With HSE03, we obtain for SrCa3MgIn3 (R-3m) (R-3m order with 50% unlike pairs) a calculated bandgap energy of 0.00 eV. With PET-OMAD-S (machine-learned potential), we obtain for AgCd5 (P4/mmm) (remark: without LO-TO splitting) an ω_max(Γ) of 143 cm^-1. Calculations on thortveitite-type Sc₂Si₂O₇ (at 3 GPa) with GGA-PBEsol yield an electron band mass of 1.87 m0. Calculations on CaGa₄O₇ (#15) (+2.4% uniaxial strain along [100]) with GFN1-xTB (tight binding) yield an average volume per atom of 13.4 Å3/atom. Experimentally, unstrained CaGa4O7 (C2/c) has a volume of 13.36 Å³/atom (diffraction).